Simulation summary

Crystal & Symmetry & System & Theory & Remark & Result & experiment \\
\hline
C$_5$H$_6$N$_2$S$_5$ & P-1, No. 2 & - & OFR2 & - & hole mass (harmonic mean over directions) 3.581 m_e & - \\
Ni$_2$Ag$_2$In$_5$Bi & P3m1, No. 156 & +1.5% (0001) biaxial strain & HSE06 & doubtful & density of states within about 0.2 eV of the Fermi level 0.329 states/eV per atom & - \\
Pb$_3$H$_4$Br$_2$ & P-3m1, No. 164 & - & HSE06 & - & elastic constant C33 6.39 GPa; elastic constant C44 1.86 GPa & - \\
body-centered cubic tantalum & - & - & PET-MAD-S 1.6 (machine-learned potential) & - & volume 18.1 Å³/atom & volume = 18.01 Å³/atom (diffraction) \\
RuNiAu$_5$Al & Pmm2, No. 25 & - & LDA & - & density of states within about 0.2 eV of the Fermi level 0.878 states/eV per atom & - \\
Ti$_3$HfC$_4$ & Cmmm, No. 65 & -3% (001) biaxial strain & r2SCAN & doubtful & energy relative to the unstrained cell 37.08 meV/atom & - \\
Mg3Cd2ZnO6 & P3m1 & - & MGGAC & - & hole mass (harmonic mean over directions) 0.902 m_e & - \\
VAg2 & Cmcm & - & MACE-MPA-0 (machine-learned potential) & - & volume 17.0 Å³/atom & - \\